Computed values

With PBE, we obtain for SiPb (space group P63mc) an atomic volume of 30.9 Å3/atom. With PBE, we obtain for zirconium indium nitride (ZrInN2) (space group P4/mmm, tetragonal) an atomic volume of 12.9 Å3/atom. With MACE-MPA-0 (machine-learned potential), we obtain for gallium scandium aluminum nitride (GaScAlN3) (space group Imm2, orthorhombic) an atomic volume of 10.0 Å3/atom. Experiment gives NaYS2 (R-3m) a volume of 22.49 Å³/atom (302 K, diffraction). Calculations on sodium yttrium sulfide (space group R-3m, rhombohedral) with PBE yield an atomic volume of 22.9 Å3/atom. Calculations on CdAlGaSe4 (space group I-4) with PBEsol+D3 yield an atomic volume of 24.4 Å3/atom. Calculations on BiSbSeTe2 (space group Pm, monoclinic) with MACE-MPA-0+D3(BJ) (machine-learned potential) yield an atomic volume of 31.1 Å3/atom. With LDA, we obtain for cadmium manganese telluride (CdMnTe2) (space group P-3m1, trigonal) an atomic volume of 23.9 Å3/atom. With PBE, we obtain for Zr4Ti2NbMoSi8 (space group Cm, monoclinic) an atomic volume of 16.3 Å3/atom.